First-principles data

At the HSE06 level, Sr2NiCuSb2 (P-6m2) (+2.4% biaxial strain in the (0001) plane, other dimensions held) shows a calculated E_g of 0.00 eV. According to HSE06, ordered In0.25Al0.75P0.5As0.5 (R3m) ((0001) plane strained biaxially by +2%) has a calculated E_g of 2.08 eV. According to LDA, Ga4YN5 (I4/m) has a calculated E_g of 1.05 eV. At the r2SCAN+rVV10 level, MnMo2Ta (Immm) shows a calculated E_g of 0.00 eV. At the r2SCANh+SOC level, ZnPbCd2STe3 (Amm2) shows a calculated E_g of 0.77 eV. According to vdW-DF-cx, SnIn2Cu6Rh3 (C2/m) has a calculated E_g of 0.00 eV. According to HSE06, chalcopyrite AlCuS2 (I-42d) has a calculated E_g of 3.15 eV. Experiment gives it a band gap of 3.49 eV (chalcopyrite, 300 K, direct, electroreflectance). According to r²SCAN, IrPt2Pd (P4/mmm) (on the lattice of CoPt2Pd) has a calculated E_g of 0.00 eV. At the HSE12 level, Ru3OsSe8 (R-3) shows a calculated E_g of 1.28 eV. At the HISS+SOC level, Zr3C2 (R-3m) shows a calculated E_g of 0.00 eV. At the HSE12s+SOC level, LaCo2SiGe (I4mm) shows a calculated E_g of 0.00 eV. According to GW (G0W0 from HSE06), SrScF5 (P-1) has a calculated E_g of 10.91 eV. According to HSE06, fergusonite NbLaO4 (C2/c) (+1.6% strain along [001], no Poisson relaxation) has a calculated E_g of 5.37 eV. In the lab, unstrained NbLaO4 (monoclinic fergusonite, C2/c) shows a band gap of 4.35 eV (powder, UV-vis diffuse reflectance). According to HSE06, Sr2SbBr (R-3m) has a calculated E_g of 1.59 eV. At the GGA-PBEsol level, InLi2RbBr5Cl (P1) (external pressure of 1 GPa) shows a calculated E_g of 2.99 eV. According to LDA, SnNi2Zr (P63/mmc) (at the lattice parameters of ZrNi2Al) has a calculated E_g of 0.00 eV. Measurements on unstrained SnNi2Zr (Heusler, Fm-3m) find a band gap of 0 eV (a metal, no gap).